First-principles data

HSE06 predicts that Pb4SSe2Te (R3m) (at 6 GPa) has an atomic volume of 27.1 Å^3/atom.
LDA gives ReOs7 (P-6m2) an atomic volume of 13.6 Å^3/atom.
PBEsol gives Cl3Cs2ISn (I4mm) a C13 of 6.07 GPa, a C33 of 21.72 GPa, a C44 of 2.39 GPa and a Poisson's ratio νH in the Hill approximation of 0.324.
r2SCAN predicts that MoCu4 (I4/m) has an atomic volume of 12.4 Å^3/atom.
r2SCAN predicts that LiAcPH (P4/nmm) has an electron effective mass m* of 0.29 m_0.
LAK gives ordered SnSe0.75S0.25 (Cm) (remark: doubtful: it includes the strain energy of another functional's geometry) an excess enthalpy over a mechanical mixture of P21/m SnS and P21/m SnSe of 1.652 meV per atom.
PBEsol gives C2N3Ti5 (P-6m2) (remark: doubtful) a basal-plane ρe-ph at room temperature of 108.1 uOhm cm, a phonon-induced electrical resistivity in the c direction at room temperature of 111.0 uOhm cm, an electron-phonon mass enhancement parameter λ of 1.332 and an electron mean free path λ (300 K) of 1.155 nm.
PBEsol gives CoCu2Se4Si (I-42m) an atomic volume of 20.0 Å^3/atom.
HSE06 predicts that AlNbO4 (I4_1md) (shear strain of +0.75% between the [001] and [100] directions) has a theoretical lowest direct band-gap energy E_dir of 3.759 eV, a strain energy Es of 0.223 meV per atom and a shear component of the stress tensor of 0.924 GPa.
DD-PBE0 gives In2N5Sc2Y (Cm) a theoretical lowest direct band-gap energy E_dir of 2.210 eV.
PET-OMat-S+D3(BJ) (machine-learned potential) gives HfSnS4 (P3m1) (+4.5% uniaxial strain along [1-100]) a strain energy Es of 16.74 meV per atom and a stress along the uniaxial loading direction (positive for tension) of 5.190 GPa.
MACE-MPA-0 (machine-learned potential) gives β-O2Pb (remark: without LO-TO splitting) a highest phonon wavenumber at q = 0 (without LO–TO splitting) of 600 cm-1. As measured, O2Pb (P42/mnm) has a highest zone-centre phonon of 653 cm⁻¹ (Raman).
PBEsol gives Ir2Si3 (P-3m1) an atomic volume of 14.4 Å^3/atom.
r2SCAN predicts that chalcopyrite CuGaS2 (I-42d) has a theoretical lowest direct band-gap energy E_dir of 1.251 eV. As measured, CuGaS2 (I-42d) has a band gap of 2.4 eV.
PBEsol gives BHf3N (R3m) a theoretical energy gap of 0.00 eV.
r2SCAN+D3(BJ) gives CsH2Pt (Cmcm) an atomic volume of 21.6 Å^3/atom.